- ordered Ge0.5Si0.5C (P-6m2, hexagonal): PBEsol theoretical electronic band gap 1.43 eV
- ordered PbS0.5Te0.5 (P4/mmm, tetragonal): PBE (remark: doubtful: it includes the strain energy of another functional's geometry) E_form -0.39 eV atom⁻¹
- K3TeF (Pm-3m, cubic): PBEsol volume 28.5 A^3/atom
- KAsO2 (Pbcm, orthorhombic), (100) in-plane biaxial strain of +2%, no out-of-plane cell relaxation: PBEsol (remark: without LO-TO splitting) highest optical phonon frequency at Γ 821 1/cm
- L10 FeNi (P4/mmm): r²SCAN net spin moment 1.70 μ_B/atom; vs experiment: Fe0.5Ni0.5 (alloy, Fm-3m): saturation moment per atom 1.69 μB (experimental value quoted from Swartzendruber et al.)
- ordered Sn0.25Si0.25Ge0.5 (P3m1, trigonal), P3m1 ordering, 75% unlike pairs: PBEsol density 4.887 g/cm3, average nearest-neighbour interatomic distance 2.496 Å
- ordered TiSi0.5Ge0.5 (C2/m, monoclinic), (001)-plane biaxial strain: +1%: revPBE DOS near EF (about ±0.2 eV) 0.593 states/eV per atom
- HfPtSi4 (Amm2, orthorhombic), in the TiPtSi4 lattice: RPBE DOS near EF (about ±0.2 eV) 0.438 states/eV per atom
- AuScSn2O6 (Pmm2, orthorhombic), pressure: 2.5 GPa: PET-MAD-S 1.6 (machine-learned potential) volume 13.1 A^3/atom
- ordered PbS0.5Se0.5 (P4/nmm, tetragonal), uniaxial strain ∥ [001]: -2.4%: PBEsol (remark: doubtful) ΔE vs. the undeformed cell 7.880 meV/atom
- BaAlSi (P-6m2, hexagonal): PBEsol volume 26.9 A^3/atom
- Pd3Ni3GeSi2 (P-6, hexagonal), (0001)-plane biaxial strain: +0.5%: SevenNet-l3i5 (machine-learned potential) ΔE vs. the undeformed cell 0.277 meV/atom, half-trace of the in-plane stress tensor (compression negative) 0.672 GPa